With PET-OMat-S (machine-learned potential), we obtain for rocksalt NbN (using the HfN cell parameters) a VRH shear modulus G of 78.65 GPa, a Young's modulus (Voigt–Reuss–Hill average) of 211.8 GPa, a C11 of 439.5 GPa, a C12 of 125.4 GPa, a C44 of 47.56 GPa and a Poisson's ratio (Voigt–Reuss–Hill average) of 0.347. In the lab, unstrained NbN (Fm-3m) shows a shear modulus of 165 GPa (Voigt average of elastic constants measured by neutron scattering), a C11 of 608 GPa (295 K, neutron scattering), a C12 of 134 GPa (295 K, neutron scattering), a C44 of 117 GPa (295 K, neutron scattering) and a Poisson's ratio of 0.26 (sound velocity). In the lab, unstrained NbN (cubic, Fm-3m) shows a Young's modulus of 360 GPa (298 K).
Calculations on orthorhombic La3CeO4 [Amm2] (at a pressure of 15 GPa) with PBE yield an average volume per atom of 19.4 Å3/atom.
With MACE-MPA-0 (machine-learned potential), we obtain for tetragonal TiWTe8 [P422] a VRH shear modulus G of 21.38 GPa, a Young's modulus (Voigt–Reuss–Hill average) of 53.74 GPa, a C11 of 77.48 GPa, a C12 of 29.31 GPa, a C13 of 15.61 GPa and a C33 of 61.24 GPa.
Calculations on monoclinic ordered Ge0.5Si0.5O2 [Cc] (+2% (100) biaxial strain, out-of-plane dimension fixed) with PBEsol (remark: doubtful) yield a hole effective mass (harmonic mean over directions) of 8.168 m₀.